Compound, Symmetry, Case, Method, Remark, Result, experiment
Ti, P6/mmm, -, GGA-PBEsol, -, electronic DOS in a window of about ±0.2 eV centered on the Fermi energy 0.997 states/eV per atom; average Fermi velocity 2.281 10⁵ m/s; Hill-averaged shear modulus G_H 64.36 GPa; Hill Young's modulus E_H 164.2 GPa; C11 208.6 GPa; C12 90.25 GPa, "shear modulus = 60 GPa (polycrystal, resonant ultrasound), Young's modulus = 152 GPa (polycrystal, resonant ultrasound), C11 = 178.9 GPa (300 K, measured polycrystal stiffness), C12 = 90.2 GPa (300 K, measured polycrystal stiffness)"
TiMn2In, P4/mmm, -, GGA-PBEsol, doubtful, "electronic DOS in a window of about ±0.2 eV centered on the Fermi energy 0.521 states/eV per atom; average Fermi velocity 2.276 10⁵ m/s; spin polarization around the Fermi energy -50.86 %; maximum site-projected spin moment 2.039 μB; E_MCA (positive: easy axis, negative: easy plane) 0.053 meV/atom; MCA energy density (+ easy axis, − easy plane) 0.589 MJ/m³", -
HfCu4Zn, F-43m, uniaxially strained by -1% along [110], r²SCAN, -, electronic DOS in a window of about ±0.2 eV centered on the Fermi energy 0.170 states/eV per atom; strain energy per atom 0.874 meV/atom; longitudinal stress in uniaxial tension (+) or compression (−) -2.018 GPa, -
PtCu3, Pm-3m, +1% (110) biaxial strain, TM, -, electronic DOS in a window of about ±0.2 eV centered on the Fermi energy 0.471 states/eV per atom, -
AuNiSn, P-62m, +0.8% (11-20) biaxial strain, r²SCAN, -, electronic DOS in a window of about ±0.2 eV centered on the Fermi energy 0.559 states/eV per atom; strain energy per atom 0.091 meV/atom; average in-plane stress (σ_xx + σ_yy)/2 (tensile > 0) 0.130 GPa, -
ZrTlAl2, P4/mmm, -, HSEsol+SOC, -, electronic DOS in a window of about ±0.2 eV centered on the Fermi energy 0.453 states/eV per atom; Hill-averaged shear modulus G_H 32.34 GPa; Hill Young's modulus E_H 87.55 GPa; C11 133.8 GPa; C12 116.8 GPa; C13 60.09 GPa, -
Pd5Ni, C2/m, -, GGA-PBEsol, -, electronic DOS in a window of about ±0.2 eV centered on the Fermi energy 1.669 states/eV per atom; spin polarization around the Fermi energy -53.80 %; maximum site-projected spin moment 0.981 μB, -
Ru7Pb3, C2/m, -, HSE12s, -, electronic DOS in a window of about ±0.2 eV centered on the Fermi energy 0.388 states/eV per atom, -